Simulation summary

- intermetallic PdPt$_2$Ga$_2$ (C2/m, #12): r²SCAN plasma frequency 6.48 eV, rms Fermi velocity 10.2 ×10⁵ m/s, resistivity times mean free path 12.3 ×10⁻¹⁶ Ω m², lowest plasma frequency 5.10 eV, highest plasma frequency 8.00 eV, resistivity times mean free path along best axis 8.12 ×10⁻¹⁶ Ω m²
- tantalum sulfide Ta$_3$S$_5$ (P1, #1): r²SCAN bulk over shear modulus 1.43, longitudinal sound speed 4.86 km/s, transverse sound speed 2.93 km/s, mean sound speed 3.24 km/s, Debye temperature 367 K, minimum lattice thermal conductivity 0.86 W/(m K)
- Tb$_2$TeS$_2$ (Immm, #71): HSE (remark: 4f levels left out) calculated band gap 2.49 eV
- intermetallic Sr$_2$IrAl (R3m, #160): r2SCAN+rVV10 mean Bader basin volume (Sr) 36.0 Å³, mean Bader basin volume (Ir) 45.4 Å³, mean Bader basin volume (Al) 13.1 Å³
- CaRh2Al3 (Cmcm): r²SCAN width of hyperbolic range 0.00 eV, mean interband ε2 from 800 to 2500 nm 40
- YZnSbO (P4/nmm, #129): r²SCAN bulk modulus 74 GPa
- SrAs2Se4 (P1): r2SCAN+rVV10 bulk modulus 22 GPa
- intermetallic PuPd (Pnma, #62): r²SCAN volume 23.4 Å³/atom; vs experiment: volume 22.66 Å³/atom (diffraction)
- Na$_2$AuAsI$_6$ (R3, #146): r2SCAN+rVV10 calculated band gap 2.10 eV
- intermetallic Ti$_8$Pd$_3$Ag (P4/mmm, #123): r²SCAN colour CIELAB (L*) 82, colour CIELAB (a*) -1, colour CIELAB (b*) 2, colour CIELAB (C*) 2
- cesium erbium uranium sulfide Cs3Er3US8 (No. 166): r2SCAN+rVV10 volume 29.8 Å³/atom
- intermetallic YPdCuSn$_2$ (I-4m2, #119): r²SCAN interband ε2 (3 eV) 12, interband ε2 (5 eV) 8.3
- yttrium magnesium germanide Y$_4$Mg$_7$Ge$_6$ (C2/m, #12): r²SCAN net magnetic moment 0.04 μB/atom
- Ba$_2$InAsS$_5$ (Cmc2$_1$, #36): r2SCAN+rVV10 formation energy -1.41 eV/atom
- lithium chromium vanadium oxide Li$_2$CrV$_3$O$_8$ (C2/c, #15): r2SCAN+U energy above hull 22 meV/atom, density 4.08 g/cm³
- intermetallic Mo$_2$Zn$_9$Al$_3$ (P-3m1, #164): r²SCAN quadrupole coupling size (Al) 18.3 MHz, highest NQR line (Al) 5.34 MHz
- Rb$_3$GeSe$_3$ (C2/m, #12): r2SCAN+rVV10 mean Bader basin volume (Rb) 29.7 Å³, mean Bader basin volume (Ge) 17.2 Å³, mean Bader basin volume (Se) 43.3 Å³
- La2YFeSn (P4/mmm), 119Sn Mössbauer spectrum: r²SCAN isomer shift against CaSnO3 or SnO2 (Sn) 1.79 mm/s, quadrupole splitting (Sn) -0.04 mm/s, field gradient Vzz (Sn) 0.42 ×10²¹ V/m², field gradient's asymmetry (Sn) 0.00
- NaY(CN$_2$)$_2$ (Pbcn, #60): r²SCAN distance to the next valence band 0.00 eV
- titanium nickel phosphide TiNiP (P2$_1$/m, #11): r²SCAN absorption of a small sphere in water (400 to 700 nm) 13 μm²/μm³, absorption of a small sphere in water (700 to 1350 nm) 4.7 μm²/μm³
- BaSbO(BO3) (Pnma): r²SCAN bulk over shear modulus 2.06, longitudinal sound speed 4.16 km/s, transverse sound speed 2.26 km/s, mean sound speed 2.52 km/s, Debye temperature 301 K, minimum lattice thermal conductivity 0.78 W/(m K)
- strontium bismuth phosphide Sr$_5$BiP$_2$ (I4/mcm, #140): r2SCAN+rVV10 bulk over shear modulus 1.33, longitudinal sound speed 4.02 km/s, transverse sound speed 2.46 km/s, mean sound speed 2.72 km/s, Debye temperature 253 K, minimum lattice thermal conductivity 0.49 W/(m K)
- Sr5SnTe6 (C2/m): r2SCAN+rVV10 electrons per atom (filled shells, Sn 5s) 1.9, band centre from the valence band top (filled shells, Sn 5s) -5.20 eV, electrons per atom (filled shells, Sn 5p) 1.8, electrons per atom (filled shells, Te 5s) 1.8, band centre from the valence band top (filled shells, Te 5s) -9.94 eV, electrons per atom (filled shells, Te 5p) 5.2
- intermetallic SrAuGa$_4$ (Cmcm, #63): r²SCAN permittivity at 633 nm (ε1) -15, permittivity at 633 nm (ε2) 27
- lanthanum yttrium magnesium oxide LaY$_2$MgO (P4/mmm, #123): r²SCAN permittivity at 633 nm (ε1) 0.36, permittivity at 633 nm (ε2) 21
- intermetallic FeCu$_2$Al$_4$ (I4/mmm, #139): r²SCAN formation energy -0.21 eV/atom
- gallium chromium selenide Ga$_6$Cr$_4$Se$_{15}$ (Cm, #8): HSE calculated band gap 0.69 eV
- CsRbHgF6 (P3m1): r²SCAN electrons per atom (filled shells, F 2p) 5.6, band centre from the valence band top (filled shells, F 2p) -1.67 eV
- barium nickel oxide Ba$_2$NiO$_4$ (I4/mmm, #139): r2SCAN+U net magnetic moment 0.00 μB/atom
- americium titanium oxide Am$_2$TiO$_4$ (I4/mmm, #139): HSE calculated band gap 0.21 eV
- chromium titanium vanadium selenide CrTiVSe$_4$ (Cm, #8): r²SCAN electron density of states mass 3.5 m_e, effective density of conduction states at 300 K 1.6e+20 per cm³, distance to the next conduction band of its spin 0.11 eV, hole mass 3.7 m_e, hole density of states mass 8.3 m_e, effective density of valence states at 300 K 6e+20 per cm³
- Sc5HfAg4 (P4/mmm): r²SCAN nearest neighbours (Sc–Ag) 2.94 Å, nearest neighbours (Sc–Hf) 3.18 Å